Computed values

formula, space group, system, method, remark, ionisation energy [eV], measured
Al2TeSe, R3m, "2D form, 1-layer", PBE+D3(BJ), doubtful, 5.34, -
BiSbSeTe2, P21/m, "2D form, 1-layer", r2SCAN+rVV10, -, 5.32, -
Sn5Ge5H4, -, 2D form, PBE+D3(BJ), -, 4.47, -
(10-10)-oriented wurtzite zinc oxide surface, P63mc, 5.7 Å thin film, PBE+D4, -, 5.84, ionisation energy 7.82 eV ((10-10) face)